Simulation summary

| Crystal | Symmetry | Case | Functional | Remark | Result | observed |
|---|---|---|---|---|---|---|
| Pb3ZrTi2O9 | Pm | +2.4% uniaxial strain along [001] | r2SCAN | - | lattice parameter a 5.765 Å; unit-cell parameter b 3.976 Å; cell parameter along the c axis 9.199 Å; mass density 7.811 g cm⁻³; average nearest-neighbor distance 2.026 Å; distance from zirconium to the closest atom in its first coordination shell 2.014 Å | - |
| CrGa | I4_1/amd, tetragonal | - | PBEsol | not the ground state | mass density 7.161 g cm⁻³; average nearest-neighbor distance 2.480 Å; lattice parameter a 3.536 Å; cell parameter along the c axis 18.05 Å; ⟨d⟩ from the Ga site to its 2 NNs 2.496 Å | - |
| RhCu2Al4 | C2/m, monoclinic | - | PET-OMat-S (machine-learned potential) | - | Hill shear modulus 40.61 GPa; Hill-averaged Young's modulus 108.9 GPa; Poisson's ratio (Hill) 0.341; polycrystalline longitudinal elastic wave velocity vl 5.453 km/s; isotropic aggregate VS 2.676 km/s; θD^el 370.0 K | - |
| copper indium diselenide (CuInSe2) | R-3m, rhombohedral | ε_biax = +1.5% in the (0001) plane | HISS | - | atomic volume 21 Å3/atom | unstrained CuInSe2 (I-42d): volume = 24.26 Å³/atom (diffraction) |
| neptunium nitride (NpN) | Fm-3m, cubic | - | MACE-MPA-0 (machine-learned potential) | - | atomic volume 14 Å3/atom | - |
| NbNi4Co | F-43m, cubic | - | GAM | - | magnetic moment per atom 0.4 μ_B/atom | - |
| alpha-quartz silica | - | - | r2SCAN | without LO-TO splitting | maximum zone-center phonon frequency (no LO-TO splitting) 1163 cm^-1 | highest zone-centre phonon = 1157 cm⁻¹ (1.5 K, infrared reflectivity fit) |
| AgCd2GaS2Se2 | Cm, monoclinic | - | HSE06 | - | calculated E_gap 1.0 eV | - |
| delta-AuSn | - | ε_biax = +1% in the (0001) plane | PBEsol | - | mean density of states in a window of roughly ±0.2 eV centred on EF 0.332 states/eV per atom; ⟨vF⟩ 11.49 10⁵ m/s; E_strain 2.001 meV atom⁻¹; half-trace of the in-plane stress tensor (compression negative) 1.571 GPa | - |
| VSi2 | I4/mmm | on the lattice of VGe2 | PET-OMat-S (machine-learned potential) | - | bulk modulus 109 GPa | unstrained VSi2 (P6222): bulk modulus = 167.2 GPa (single crystal, Hill average of measured single-crystal elastic constants) |
| RbCrS2O8 | P-3, trigonal | under +1.2% shear between [0001] and [1-100] | MACE-MPA-0 (machine-learned potential) | - | E_strain 0.127 meV atom⁻¹; shearing stress 0.228 GPa | - |
| Sc2SbSe | R-3m, rhombohedral | - | RPA@r2SCAN | - | formation energy -1.4 eV per atom | - |
| L12 TaIr3 | Pm-3m | - | rev-vdW-DF2 | - | mean density of states in a window of roughly ±0.2 eV centred on EF 0.366 states/eV per atom; ⟨vF⟩ 6.053 10⁵ m/s | - |
| AuPd3 | Cmmm, orthorhombic | at p = 4.5 GPa | optB88-vdW | - | mean density of states in a window of roughly ±0.2 eV centred on EF 1.487 states/eV per atom; ⟨vF⟩ 2.646 10⁵ m/s | - |
| Mg2Hg2STe3 | R3m | - | r2SCAN | - | atomic volume 32 Å3/atom | - |
| Mg2SnSiN4 | I-4, tetragonal | under uniaxial strain of +1% in the [001] direction | PBEsol | without LO-TO splitting | maximum zone-center phonon frequency (no LO-TO splitting) 766 cm^-1 | - |